Computed values

- VSb$_{3}$(PO$_{4}$)$_{6}$ in P1: r²SCAN+U calculated bandgap 1.48 eV
- LaYIr$_{2}$Ga$_{2}$ in P$\bar{3}$m1: r²SCAN calculated bandgap 0.00 eV
- SrLa$_{2}$PtO$_{5}$ in P4/mbm: HSE calculated bandgap 3.82 eV
- CaPd2As2 in I4/mmm: HSE calculated bandgap 0.00 eV [experiment: band gap = 0 eV (ThCr2Si2 type, collapsed tetragonal, a metal, no gap)]
- LiScSnF$_{6}$ in P312: HSE calculated bandgap 5.68 eV
- Rb$_{2}$FeF$_{4}$ in I4/mmm: HSE calculated bandgap 3.59 eV
- GeSiS4 in I-4: HSE calculated bandgap 3.58 eV
- MgGa2V3O8 in C2/m: HSE calculated bandgap 0.00 eV
- CuCo$_{2}$(AsO$_{4}$)$_{2}$ in P$\bar{1}$: r²SCAN+U calculated bandgap 1.80 eV
- FeNiIrGa in F$\bar{4}$3m: HSE calculated bandgap 0.00 eV
- ordered Cs$_{2}$Te$_{0.5}$S$_{0.5}$ in P4/mmm: HSE calculated bandgap 2.67 eV
- K$_{2}$PdF$_{4}$ in C2/m: HSE calculated bandgap 4.36 eV
- La$_{5}$Gd$_{3}$O$_{12}$ in P1: HSE calculated bandgap 5.08 eV
- tetragonal CsPb2Br5 in I4/mcm: r²SCAN+rVV10 calculated bandgap 3.40 eV [experiment: optical gap = 3.4 eV (tetragonal layered, single crystal, UV-vis absorption)]
- Rb$_{2}$KRhF$_{6}$ in I4/m: HSE calculated bandgap 4.68 eV
- YCuSnTe3 in P21/m: HSE calculated bandgap 1.11 eV
- Tl2TeI2Cl4 in I4/m: HSE calculated bandgap 2.37 eV
- NiV$_{2}$Te$_{5}$ in Cmcm: r²SCAN+rVV10 calculated bandgap 0.00 eV
- KNaGa$_{2}$I$_{4}$ in P2/m: r²SCAN+rVV10 calculated bandgap 2.75 eV
- Ag$_{3}$CuSe$_{2}$ in Ibam: r²SCAN calculated bandgap 0.55 eV
- alpha-CsSO2F in Pnma: HSE calculated bandgap 6.18 eV
- Ca$_{2}$Pd$_{5}$P$_{2}$ in P4/mmm: r²SCAN calculated bandgap 0.00 eV
- CsCaAsS4 in P21/m: HSE calculated bandgap 3.10 eV
- Cs2Rb(CO3)2 in C2/m: HSE calculated bandgap 0.16 eV
- SrCaAgTe$_{3}$ in Cmcm: HSE calculated bandgap 0.00 eV
- ordered Hg$_{0.25}$Cd$_{0.75}$Te in I$\bar{4}$2m: GW (G0W0 from r²SCAN) calculated bandgap 1.27 eV [experiment: Hg0.25Cd0.75Te (alloy, F-43m): optical gap = 1.03 eV (film, electrodeposited, annealed at 300 C, optical absorption)]
- LiZrSbS$_{4}$ in Imma: HSE calculated bandgap 0.98 eV
- YScPtCu in Amm2: r²SCAN calculated bandgap 0.00 eV
- Ba$_{2}$TaN$_{3}$ in Cmcm: HSE calculated bandgap 2.39 eV
- CsRb$_{2}$CrF$_{6}$ in P$\bar{1}$: HSE calculated bandgap 5.95 eV
- Sr$_{2}$HfTe$_{4}$ in Pbam: HSE calculated bandgap 1.01 eV
- SrCrO$_{4}$ in P2$_{1}$/c: GW (G0W0 from r²SCAN) calculated bandgap 5.32 eV [experiment: band gap = 2.44 eV]